PET-OMat-S (machine-learned potential) predicts that RuNiSi2 (P21) (-0.8% biaxial strain in the (100) plane) has an E$_{strained}$ − E$_{unstrained}$ of 1.501 meV/atom and a mean in-plane stress σ$_∥$ (positive = tensile) of -2.569 GPa. PBEsol gives Cd3Mn2Te5 (R-3m) (no spin) a lattice parameter along the a axis of 4.043 Å, a c of 48.85 Å, a density of 7.820 g/cm^3 and a mean nearest-neighbour distance of 2.779 Å. PBE+D3(BJ) gives AsPSeTe$_2$ (#160) a formation energy per atom of 0.01 eV atom⁻¹. AM05 gives HgZn$_2$SeTe$_2$ (#156) (remark: doubtful: it includes the strain energy of another functional's geometry) a formation energy per atom of -0.35 eV atom⁻¹. PBEsol predicts that Fe$_7$Co$_4$Ni$_3$ (#6) (+2.25% shear strain between [001] and [010]) has a DOS near E$_F$ (about ±0.4 eV) of 1.127 states/eV per atom, a spin polarization near the Fermi level of -28.21 %, a maximum local spin moment of 2.529 μ_B, an E$_{strained}$ − E$_{unstrained}$ of 2.224 meV/atom and a σ$_{shear}$ of 2.924 GPa. PBE gives ordered Ba$_{0.5}$Ca$_{0.5}$Mg$_2$As$_2$ (#10) (-1.6% biaxial strain in the (001) plane) a computed VBM–CBM gap of 0.95 eV. rVV10 gives ordered W$_{0.75}$Mo$_{0.25}$Se$_2$ (#187) (on the lattice of W3MoS8) a CBM effective mass of 0.39 m0. SevenNet-0 (machine-learned potential) gives Ba2CaIrO6 (Fm-3m) an average volume per atom of 15.2 Å3/atom. In the lab, it shows a volume of 14.63 Å³/atom (298 K, diffraction). r2SCAN gives SnSi$_5$C$_3$Ge$_3$ (#156) a DOS near E$_F$ (about ±0.4 eV) of 0.109 states/eV per atom. PBE predicts that ScIn2N3 (Cmc21) has a computed VBM–CBM gap of 1.51 eV. PBE predicts that CoNi$_2$Cu$_2$ (#139) has a density of 8.891 g/cm^3, a mean nearest-neighbour distance of 2.480 Å, a lattice parameter along the a axis of 2.492 Å, a c of 18.25 Å and an average distance from the Cu site to its 8 nearest neighbors of 2.521 Å. PBE predicts that ReMn5Pt2 (P4/mmm) has a formation energy per atom of -0.16 eV atom⁻¹. PBEsol predicts that Co$_2$Al$_5$ (#194) (-1.5% biaxial strain in the (0001) plane) has a DOS near E$_F$ (about ±0.4 eV) of 0.271 states/eV per atom, an E$_{strained}$ − E$_{unstrained}$ of 5.752 meV/atom and a mean in-plane stress σ$_∥$ (positive = tensile) of -4.603 GPa. PBEsol gives Nb$_2$Ge (#164) a direction-averaged ρλ of 10.88 10⁻¹⁶ Ω m², a resistivity–mean free path product in the basal plane of 10.98 10⁻¹⁶ Ω m², a ρ × λ parallel to the c axis of 10.68 10⁻¹⁶ Ω m², a Hill-averaged Poisson ratio of 0.382, a longitudinal sound speed in the polycrystalline material of 5.170 km/s and a transverse sound velocity v$_t$ of the polycrystalline aggregate of 2.262 km/s. PBE predicts that rock-salt NaCl has a direction-averaged hole mass m$_h$ (harmonic mean) of 1.291 m0. LDA gives Pb2HfZrO6 (P4/mmm) (remark: doubtful) a direction-averaged hole mass m$_h$ (harmonic mean) of 1.624 m0.